Computed values

In<sub>2</sub>AuSb<sub>3</sub> in Cm, Si<sub>In</sub> center, substituted fraction x = 1/10 by DFT-PBEsol -> lattice parameter a 7.651 Å, b-axis lattice constant 13.73 Å, c 4.511 Å, average distance from the impurity site to the 4 nearest atoms 2.606 Å, volume change per atom -1.523 %
Sr<sub>3</sub>CrN<sub>3</sub> in P6<sub>3</sub>/m, Cu<sub>Cr</sub> center, substituted fraction x = 1/4 by DFT-r2SCAN -> lattice parameter a 7.715 Å, c 5.265 Å, average distance from the impurity site to the 3 nearest atoms 2.004 Å, volume change per atom -1.137 %
BaCuRuAs<sub>2</sub> in I-4m2, La<sub>Ba</sub> center, substituted fraction x = 1/5 by DFT-PBE -> lattice parameter a 4.123 Å, c 12.46 Å, average distance from the impurity site to the 8 nearest atoms 3.362 Å, volume change per atom -2.652 %
LiNaClBr in R3m, Te<sub>Br</sub> center, -1.5% (0001) epitaxial strain, dopant fraction 1/7 by DFT-PBE -> lattice parameter a 3.893 Å, c 20.18 Å, average distance from the impurity site to the 6 nearest atoms 2.978 Å, volume change per atom 2.156 %
Ga<sub>3</sub>Al<sub>3</sub>PAs<sub>5</sub> in P3m1 by DFT (LDA) -> lattice parameter a 3.959 Å, c 19.35 Å
RuSbAs in Pmn2<sub>1</sub>, P<sub>As</sub> center, (010) biaxial strain ε<sub>∥</sub> = -1% (ordered-cell indexing), 1 of 8 sublattice sites by DFT-PBE -> lattice parameter a 3.092 Å, b-axis lattice constant 6.501 Å, c 5.693 Å, average distance from the impurity site to the 4 nearest atoms 2.456 Å, volume change per atom -0.405 %
2H-MoSe<sub>2</sub>, Bi<sub>Mo</sub> center, substituted fraction x = 1/8 by PBE+D3(BJ) -> lattice parameter a 3.371 Å, c 12.60 Å, average distance from the impurity site to the 6 nearest atoms 2.766 Å, volume change per atom 4.749 %
CdSnTe2 in P2/m by DFT-PBE -> lattice parameter a 6.262 Å, b-axis lattice constant 6.262 Å, c 9.882 Å
L12 FeNi<sub>3</sub> by DFT-PBEsol -> lattice parameter a 3.487 Å, theoretical density 9.084 g/cm³, ⟨d<sub>NN</sub>⟩ 2.466 Å, mean nearest-neighbour (NN) distance of nickel for a coordination number of 12 2.466 Å; vs measured: a = 3.552 Å (ordered Cu3Au type)
RbLaAl2As2 in Pm, Sb substituting for As (3-fold site), 1 in 8 by DFT-PBE -> lattice parameter a 5.676 Å, b-axis lattice constant 4.129 Å, c 8.881 Å, average distance from the impurity site to the 3 nearest atoms 2.851 Å, volume change per atom 1.230 %
diamond-cubic Ge in Fd-3m, As substituting for Ge, 6.25% As by DFT-PBE -> lattice parameter a 5.802 Å, average distance from the impurity site to the 4 nearest atoms 2.569 Å, volume change per atom 1.812 %
diamond cubic Si in Fd-3m, As substituting for Si, 1 in 32 by DFT-PBE -> lattice parameter a 5.469 Å, average distance from the impurity site to the 4 nearest atoms 2.443 Å, volume change per atom 0.032 %
gamma''-Ni<sub>3</sub>Nb by DFT-PBE -> lattice parameter a 3.638 Å, c 7.489 Å, theoretical density 9.012 g/cm³, ⟨d<sub>NN</sub>⟩ 2.572 Å, shortest interatomic distance 2.572 Å; vs measured: a = 3.62, c = 7.41 Å (D022)
SnSe, (001) film, about 12 Å thick by rev-vdW-DF2 -> lattice parameter a 4.283 Å, ⟨d<sub>NN</sub>⟩ 2.770 Å, vertical height h between the lowest and highest atoms 8.901 Å
Pb<sub>6</sub>S<sub>3</sub>SeTe<sub>2</sub> in P2/m, Ag<sub>Pb</sub> center (next to 4 S and 2 Te), substituted fraction x = 1/12 by DFT-PBE -> lattice parameter a 7.519 Å, b-axis lattice constant 4.433 Å, c 10.78 Å, average distance from the impurity site to the 6 nearest atoms 3.113 Å, volume change per atom -1.414 %
SnPtS<sub>2</sub>Se<sub>2</sub> in Imm2 by DFT-PBE -> lattice parameter a 7.410 Å, b-axis lattice constant 7.622 Å, c 10.50 Å
rutile WO<sub>2</sub> in P4<sub>2</sub>/mnm by DFT-PBEsol -> lattice parameter a 4.966 Å, c 2.678 Å, theoretical density 10.86 g/cm³, ⟨d<sub>NN</sub>⟩ 1.968 Å, shortest interatomic distance 1.968 Å; vs measured: WO2 (monoclinic, P21/c): density = 10.82 g/cm³ (X-ray density)
K2Cd2O3 in P21/c by DFT-PBEsol -> lattice parameter a 6.442 Å, b-axis lattice constant 6.581 Å, c 6.799 Å, theoretical density 4.594 g/cm³, ⟨d<sub>NN</sub>⟩ 2.309 Å, lattice parameter β (conventional cell) 118.3 °
BiSb<sub>3</sub>Se<sub>2</sub>Te<sub>4</sub> in Cm by PBE+D3(BJ) -> lattice parameter a 7.305 Å, b-axis lattice constant 4.218 Å, c 19.70 Å
LiZrNbCu in Pmm2 by DFT-PBE -> lattice parameter a 2.731 Å, b-axis lattice constant 4.323 Å, c 11.26 Å, theoretical density 6.363 g/cm³, ⟨d<sub>NN</sub>⟩ 2.639 Å, shortest interatomic distance 2.542 Å
LuNi2B2C in I4/mmm, N substituting for B, 25% N by DFT-PBEsol -> lattice parameter a 3.427 Å, c 10.40 Å, average distance from the dopant site to its nearest neighbor 1.341 Å, volume change per atom -0.885 %
Cs<sub>4</sub>CdAsP in R3m by DFT-PBEsol -> lattice parameter a 6.181 Å, c 28.34 Å
Th in Fm-3m by DFT-r2SCAN -> lattice parameter a 5.041 Å, theoretical density 12.03 g/cm³, ⟨d<sub>NN</sub>⟩ 3.564 Å, mean nearest-neighbour (NN) distance of thorium for a coordination number of 12 3.564 Å; vs measured: a = 5.086 Å (α, fcc, 298 K), density = 11.5 g/cm³ (fcc)
Nb2CN in P-6m2 by DFT-PBEsol -> lattice parameter a 2.980 Å, c 5.689 Å
α-CdSO4 by DFT-PBE -> lattice parameter a 6.588 Å, b-axis lattice constant 4.857 Å, c 4.888 Å, theoretical density 4.426 g/cm³, ⟨d<sub>NN</sub>⟩ 1.622 Å, shortest interatomic distance 1.479 Å; vs measured: a = 6.558, b = 4.698, c = 4.719 Å (diffraction, on the paper's own axes), density = 4.7 g/cm³ (288 K)
LaRu<sub>2</sub>Si<sub>2</sub> in I4/mmm, Sb<sub>Si</sub> center, doped with 10% antimony by DFT-PBEsol -> lattice parameter a 4.219 Å, c 9.980 Å, average distance from the impurity site to the 4 nearest atoms 2.557 Å, volume change per atom 2.356 %
Sc<sub>2</sub>AlN<sub>3</sub> in P-3m1 by DFT-PBEsol -> lattice parameter a 3.076 Å, c 7.476 Å
ZrTiO<sub>4</sub> in P2<sub>1</sub> by DFT-PBE -> lattice parameter a 5.030 Å, b-axis lattice constant 5.091 Å, c 5.215 Å, theoretical density 5.120 g/cm³, ⟨d<sub>NN</sub>⟩ 1.994 Å, lattice parameter β (conventional cell) 99.40 °; vs measured: ZrTiO4 (orthorhombic, Pbcn): density = 5.15 g/cm³ (theoretical density from unit cell)
CdTiH<sub>3</sub>F<sub>3</sub> in Pmmm, O<sub>F</sub> center (1-fold site), doped with 16.7% oxygen by DFT-PBEsol -> lattice parameter a 3.633 Å, b-axis lattice constant 3.813 Å, c 8.527 Å, average distance from the dopant site to its nearest neighbor 1.675 Å, volume change per atom -1.971 %
Ge<sub>7</sub>Si<sub>3</sub> in Cm by DFT-PBEsol -> lattice parameter a 6.869 Å, b-axis lattice constant 3.968 Å, c 16.32 Å
GeSiO<sub>4</sub> in C2, Sb<sub>Ge</sub> center, substituted fraction x = 1/6 by DFT-PBEsol -> lattice parameter a 8.891 Å, b-axis lattice constant 5.052 Å, c 8.555 Å, average distance from the impurity site to the 4 nearest atoms 1.981 Å, volume change per atom 1.460 %
zinc-blende CuCl in F-43m, Te substituting for Cl, 1 in 16 by DFT-PBEsol -> lattice parameter a 5.335 Å, average distance from the impurity site to the 4 nearest atoms 2.438 Å, volume change per atom 2.327 %